DFT results

Cu2 Mg1 S1 Si1 Te3 in No. 8 by DFT-HSE06 => atomic volume 25.4 Å³ per atom
dibarium germanate (Ba₂GeO₄) in No. 40 by DFT-PBEsol => G_VRH 28.41 GPa, polycrystalline Young's modulus (Hill) 75.05 GPa, Poisson's ratio ν_H in the Hill approximation 0.321, aggregate compressional wave velocity V_P 4.404 km s⁻¹, aggregate shear-wave velocity V_S 2.262 km s⁻¹
BeCd3Se4 in I-42m by DFT-HSE06 => calculated minimum direct energy gap 2.016 eV
Mg1 S1 Te3 Zn3 in No. 160, with the lattice vectors of CdZn₃STe₃ by TPSSh => calculated band-gap energy 1.90 eV
Pt3Au2 in R-3m, +1.5% shear strain between [11-20] and [0001] by EAM (force field) => lowest optical phonon frequency at Γ (imaginary shown as negative) 36.53 1/cm
K2 Nb1 O6 Ta1 in No. 44 by DFT-r2SCAN => lowest optical phonon frequency at Γ (imaginary shown as negative) -30.69 1/cm, average ε_∞ 4.934, mean long-wavelength refractive index 2.221 [measured: KTa0.5Nb0.5O3 (alloy): refractive index 2.275 (film, at 488 nm)]
MoGa in Cmcm by DFT-PBEsol => ΔE_f 0.02 eV/atom
Hf1 N2 Zn1 in No. 122, +0.8% (001) biaxial strain by DFT-HSE06 => calculated minimum direct energy gap 3.861 eV
Se1 Ti2 in No. 194 by DFT-PBEsol => atomic volume 16.9 Å³ per atom [measured: Se1 Ti2 (Pnnm): volume 16.46 Å³/atom (diffraction)]
Al3 As1 Ga1 N2 P1 in No. 8 by DFT-r2SCAN => ΔE_f -0.66 eV/atom
lanthanum diselenide (LaSe₂) in No. 71 by DFT-HSE06 => calculated band-gap energy 1.90 eV [measured: LaSe2 (P21/c): band gap 1.06 eV (film, optical transmission)]
Cd2HgZnTe4 in P3m1 by DFT-r2SCAN => theoretical density 6.186 g/cm^3, mean NN distance 2.768 Å, lattice parameter a 4.552 Å, c 14.98 Å, average Te-site bond length (4 nearest neighbors) 2.796 Å
PbCl2-type cadmium difluoride by DFT-r2SCAN => maximum zone-centre phonon frequency ω_max of the modelled cell 412.6 1/cm
HfRhPtAl in I-4m2 by optB86b-vdW => ΔE_f -1.02 eV/atom
S2 Se4 Zr3 in No. 146 by DFT (LDA) => atomic volume 22.9 Å³ per atom
Au1 Cu1 O4 Rb2 in No. 38 by DFT-r2SCAN (remark: without LO-TO splitting) => highest-frequency Γ mode without LO–TO splitting 644 1/cm
Cu2 Ga3 Sc1 in No. 191 by DFT-PBEsol => atomic volume 15.1 Å³ per atom
Al1 F6 Na1 Rb2 in No. 164 by DFT-PBEsol => lowest optical phonon frequency at Γ (imaginary shown as negative) 44.00 1/cm, average ε_∞ 1.886, mean long-wavelength refractive index 1.373, birefringence (n_e − n_o) -0.030
LaY3Ag2 in P4/mmm by rev-vdW-DF2 (remark: doubtful: it includes the strain energy of another functional's geometry) => ΔE_f -0.22 eV/atom
In1 N2 Sc1 in No. 166 by BLYP => hole conductivity effective mass (directional harmonic mean) 0.440 m_e
dimagnesium iron hexahydride (Mg₂FeH₆) in No. 225, under 5 GPa by DFT-PBEsol => electron band mass 0.89 m_e
Al1 Mn4 Tl1 in No. 65 by DFT-PBEsol => B_0 188 GPa
Ba1 Cu1 Sn3 in No. 107, +1% biaxial strain in (100), no Poisson relaxation by MACE-MPA-0 (machine-learned potential) (remark: without LO-TO splitting) => highest-frequency Γ mode without LO–TO splitting 154 1/cm
Nb1 Ti2 Zn1 in No. 139 by DFT-PBEsol => lowest optical phonon frequency at Γ (imaginary shown as negative) 161.3 1/cm
Au1 Cu1 Ni4 Sn2 in No. 38 by SevenNet-l3i5 (machine-learned potential) => G_VRH 30.04 GPa, polycrystalline Young's modulus (Hill) 84.07 GPa, Poisson's ratio ν_H in the Hill approximation 0.400, aggregate compressional wave velocity V_P 4.099 km s⁻¹, aggregate shear-wave velocity V_S 1.677 km s⁻¹, Debye characteristic temperature from elastic data 233.1 K
Ir1 Ni1 Sn4 in No. 166 by DFT (LDA) => DOS within ~0.2 eV of E_F 0.410 states/eV per atom
Ba2 Bi1 K1 O5 in No. 71 by LDA (VWN) => calculated minimum direct energy gap 1.501 eV
AgHgPO4 in Pc by DD-RSH-CAM => calculated band-gap energy 4.37 eV
LiIrBi2O6 in R3 by DFT-PBEsol => ΔE_f -1.23 eV/atom
Ag2 Sb1 Ti1 in No. 123, with the lattice vectors of TiCu₂Sb by DFT-r2SCAN => DOS within ~0.2 eV of E_F 0.425 states/eV per atom, ⟨v_F⟩ 4.707 10⁵ m/s, direction-averaged Drude plasma frequency 4.292 eV, in-plane Drude plasma frequency 4.619 eV, c-axis Drude plasma frequency 3.550 eV, ⟨ρλ⟩ (orientational average) 13.84 10⁻¹⁶ Ω m²
AuCN in P6mm by HSE06+D3(BJ) => calculated band-gap energy 1.64 eV
zirconium orthogermanate (ZrGeO₄) in No. 119 by AK13 => hole conductivity effective mass (directional harmonic mean) 4.607 m_e